crystal; symmetry; system; functional; theoretical Eg [eV]; observed
SnGePb6; P-42m; -0.75% (001) biaxial strain; r²SCAN; 0.00; -
PdFe3Li3O8; R-3m; under biaxial strain of +1.6% in the (0001) plane, other dimensions fixed; AM05+U; 1.26; -
ZnCuCl4; P-4m2; under biaxial strain of -2.25% in the (001) plane, other dimensions fixed; PBE+D3; 0.00; -
PbCdSTe; R3m; -; HSE06; 0.74; -
VAlBa2Se6; P4/mmm; -; PBE; 0.00; -
Ti3SiO8; C2/m; -; PBE; 1.53; -
SnGe3SSe3; Pm; +3% uniaxial deformation along [001]; GW (G₀W₀@PBE); 0.71; -
Ni2PtCo9; P4/mmm; -; PBEsol; 0.00; -
Al2GaBN4; Pm; -; LAK; 4.45; -
Ti2PbBaO6; Pmm2; -; HSEsol; 3.52; -
KLiBi2O6; R32; at 12 GPa; PW91; 0.48; -
Ga5AlN6; R3; -; HSE06; 3.59; -
SnHfS2Se2; P3m1; -; PBE0; 2.03; -
Cu2SrO2; I41/amd; under biaxial strain of +2% in the (110) plane, other dimensions fixed; PBE; 1.64; unstrained Cu2SrO2 (tetragonal, I41/amd): optical gap = 3.3 eV (direct, approximate)
SnPbRb2Cl6; P4/mmm; -; revPBE+D3(BJ); 1.34; -
ZnMg3O4; Cmmm; -1% (001) biaxial strain; HSE06@PBE; 5.40; -
LiNbO2; P63/mmc; +1% biaxial strain in the (0001) plane; PBE0@PBE; 3.02; -
TiO2; Fd-3m; -; HSE06; 4.81; TiO2 (phase not stated): band gap = 3.0 eV (298 K)
NiNaCsF6; F-43m; -; PBE+U; 2.54; -
GaIn3Se4; I-42m; cell parameters taken from In3GaTe4; LDA; 0.15; -
AlGaNAs; R3m; -0.5% uniaxial deformation along [0001]; r²SCAN; 0.00; -
AlGaNP; R3m; at a pressure of 2.5 GPa; HSE06; 0.00; -
CaTe; P63/mmc; -; HSE06; 2.36; CaTe (Fm-3m): optical gap = 4.1 eV
Pd3As2Se2; C2/m; [010], [001] shear strain component = +3.6%; PBEsol; 0.00; -